DFT results

According to PET-OMAD-S (machine-learned potential), Li2ZrRh4Bi (space group R-3m) has an elastic stiffness c44 of 51.83 GPa and a ν (Hill average) of 0.331.
According to PET-OMat-S (machine-learned potential), tetragonal PdNiSi2 (space group #99) has an elastic stiffness c44 of 85.95 GPa.
At the GGA-PBEsol level, chalcopyrite Ga2PAs (space group I-42d) shows an elastic stiffness c44 of 61.16 GPa, a ν (Hill average) of 0.241, an empirical-model Hv of 7.256 GPa, a longitudinal acoustic velocity (polycrystalline average) of 5.433 km/s, a transverse wave speed cT in a polycrystalline solid of 3.172 km/s and a Debye temperature (elastic) of 377.7 K.
At the GGA-PBEsol level, AuCuSn2 (space group P-3m1) shows an elastic stiffness c44 of 43.57 GPa.
At the EAM (force field) level, tetragonal Co2PdNi2 (space group #107) shows an elastic stiffness c44 of 94.31 GPa, a ν (Hill average) of 0.338, a longitudinal acoustic velocity (polycrystalline average) of 5.111 km/s, a transverse wave speed cT in a polycrystalline solid of 2.527 km/s and a Debye temperature (elastic) of 369.9 K.
Measurements on CsNiCl3 (P63/mmc) find a C44 of 6 GPa (295 K, ultrasonic phase comparison) and an ordered moment of 1.05 μB (for Ni, extrapolated to 0 K). At the GGA-PBE level, hexagonal CsNiCl3 (space group #194) shows an elastic stiffness c44 of 3.26 GPa, a largest atomic spin magnetic moment of 1.485 μ_B, a ν (Hill average) of 0.305, a longitudinal acoustic velocity (polycrystalline average) of 2.592 km/s, a transverse wave speed cT in a polycrystalline solid of 1.372 km/s and a Debye temperature (elastic) of 150.0 K.
At the PET-OMat-S (machine-learned potential) level, ZnAl3C3 (space group R3m) shows an elastic stiffness c44 of 66.91 GPa.
At the GGA-PBE level, tetragonal InGa2As3 (space group #119) (remark: doubtful) shows an elastic stiffness c44 of 41.11 GPa, a ν (Hill average) of 0.271, a longitudinal acoustic velocity (polycrystalline average) of 4.312 km/s, a transverse wave speed cT in a polycrystalline solid of 2.417 km/s and a Debye temperature (elastic) of 271.7 K.
According to EAM (force field), Fe3Co4 (space group I4mm) has an elastic stiffness c44 of 130.2 GPa and a ν (Hill average) of 0.342.
According to PET-OMat-S (machine-learned potential), trigonal Y3C2Br (space group #164) has an elastic stiffness c44 of 34.93 GPa, a ν (Hill average) of 0.239, a longitudinal acoustic velocity (polycrystalline average) of 5.194 km/s, a transverse wave speed cT in a polycrystalline solid of 3.042 km/s and a Debye temperature (elastic) of 371.3 K.
At the MACE-MPA-0 (machine-learned potential) level, trigonal TaNbCN (space group #156) shows an elastic stiffness c44 of 61.24 GPa and a ν (Hill average) of 0.334.
At the MACE-MPA-0 (machine-learned potential) level, Ti3Hf2C2N3 (space group I4/mmm) shows an elastic stiffness c44 of 152.9 GPa and a ν (Hill average) of 0.236.
At the MACE-MPA-0 (machine-learned potential) level, tetragonal TiNbO4 (space group #113) shows an elastic stiffness c44 of 71.98 GPa.
At the PET-MAD-S 1.6 (machine-learned potential) level, trigonal Ta2NbVN4 (space group #156) shows an elastic stiffness c44 of 165.1 GPa.
At the PET-OMAD-S (machine-learned potential) level, tetragonal RuRhAl2 (space group #123) shows an elastic stiffness c44 of 119.4 GPa and a ν (Hill average) of 0.263.
According to PET-MAD-S 1.6 (machine-learned potential), hexagonal NaScAg2As2 (space group #189) has an elastic stiffness c44 of 27.98 GPa, a ν (Hill average) of 0.287, a longitudinal acoustic velocity (polycrystalline average) of 4.082 km/s, a transverse wave speed cT in a polycrystalline solid of 2.231 km/s and a Debye temperature (elastic) of 274.0 K.
According to PET-MAD-S 1.6+D3(BJ) (machine-learned potential), rhombohedral Sb2SSeTe (space group #160) has an elastic stiffness c44 of 21.22 GPa and a ν (Hill average) of 0.274.
According to MACE-MPA-0 (machine-learned potential), rhombohedral Zn5S2Se2Te (space group #160) has an elastic stiffness c44 of 20.06 GPa.
According to PET-OMAD-S (machine-learned potential), hexagonal SnGe (space group #186) has an elastic stiffness c44 of 21.59 GPa, a ν (Hill average) of 0.285, a longitudinal acoustic velocity (polycrystalline average) of 3.804 km/s, a transverse wave speed cT in a polycrystalline solid of 2.086 km/s and a Debye temperature (elastic) of 226.7 K.
According to PET-OMAD-S (machine-learned potential), hexagonal TaNb4N5 (space group #187) has an elastic stiffness c44 of 183.2 GPa.
At the GFN1-xTB (tight binding) level, tetragonal GaAl4As4P (space group #82) shows an elastic stiffness c44 of 40.96 GPa, a highest phonon frequency at q = 0 for the cell used in the calculation of 399.4 cm^-1, a ΔH_mix relative to GaAl4As5 (I-4) and GaAl4P5 (I-4) of -15.85 meV per atom, a ν (Hill average) of 0.297, an empirical-model Hv of 4.652 GPa and a longitudinal acoustic velocity (polycrystalline average) of 5.271 km/s.
According to r2SCAN+D4, tetragonal ZnSe (space group #129) has an elastic stiffness c44 of 14.84 GPa.
At the PET-OMAD-S (machine-learned potential) level, tetragonal TiCu2Al (space group #99) shows an elastic stiffness c44 of 96.51 GPa, a ν (Hill average) of 0.371, a longitudinal acoustic velocity (polycrystalline average) of 5.290 km/s, a transverse wave speed cT in a polycrystalline solid of 2.395 km/s and a Debye temperature (elastic) of 338.4 K.
At the r²SCAN level, YGaO3 (space group R32) shows an elastic stiffness c44 of 63.13 GPa, a ν (Hill average) of 0.332, a longitudinal acoustic velocity (polycrystalline average) of 6.885 km/s, a transverse wave speed cT in a polycrystalline solid of 3.455 km/s and a Debye temperature (elastic) of 503.5 K.
At the GFN1-xTB (tight binding) level, tetragonal In4P3Sb (space group #121) shows an elastic stiffness c44 of 23.01 GPa, a ν (Hill average) of 0.367, an empirical-model Hv of 2.771 GPa, a longitudinal acoustic velocity (polycrystalline average) of 4.194 km/s, a transverse wave speed cT in a polycrystalline solid of 1.921 km/s and a Debye temperature (elastic) of 211.9 K.
According to PET-MAD-S 1.6 (machine-learned potential), tetragonal Ru2Ir2CuAl3 (space group #119) has an elastic stiffness c44 of 131.1 GPa and a ν (Hill average) of 0.284.
According to PET-OMat-S (machine-learned potential), IrRhNiAl3 (space group P4mm) has an elastic stiffness c44 of 114.9 GPa.
According to PET-OMAD-S (machine-learned potential), CuSnP2 (space group I-42d) has an elastic stiffness c44 of 22.25 GPa.
At the MACE-MPA-0 (machine-learned potential) level, Sr2SnTiO6 (space group P4/mmm) shows an elastic stiffness c44 of 87.13 GPa.
According to MACE-MPA-0 (machine-learned potential), rhombohedral Lu2ScAlO6 (space group #146) has an elastic stiffness c44 of 84.82 GPa, a ν (Hill average) of 0.293, a longitudinal acoustic velocity (polycrystalline average) of 6.266 km/s, a transverse wave speed cT in a polycrystalline solid of 3.389 km/s and a Debye temperature (elastic) of 493.4 K.
At the MACE-MPA-0+D3(BJ) (machine-learned potential) level, trigonal Rb2LiFeF6 (space group #164) shows an elastic stiffness c44 of 4.63 GPa.
According to MACE-MPA-0 (machine-learned potential), tetragonal CoCuAl (space group #107) has an elastic stiffness c44 of 112.7 GPa, a ν (Hill average) of 0.314, a longitudinal acoustic velocity (polycrystalline average) of 5.813 km/s, a transverse wave speed cT in a polycrystalline solid of 3.028 km/s and a Debye temperature (elastic) of 442.9 K.